{"formula": "Cu3BaSe3", "sg": "Immm, No. 71", "xc": "r²SCAN", "net spin moment [μB per atom]": 0.00}
{"formula": "spinel Sc2ZnSe4", "xc": "HSE", "calculated energy band gap [eV]": 1.01, "expt.": "band gap = 1.33 eV (powder, band-to-band photoluminescence peak)"}
{"formula": "MnNa2S2", "sg": "Ibam, No. 72", "xc": "r2SCAN+rVV10", "cell volume per atom [Å3/atom]": 20.8}
{"formula": "TaScB4", "sg": "Immm, No. 71", "xc": "r²SCAN", "net spin moment [μB per atom]": 0.00}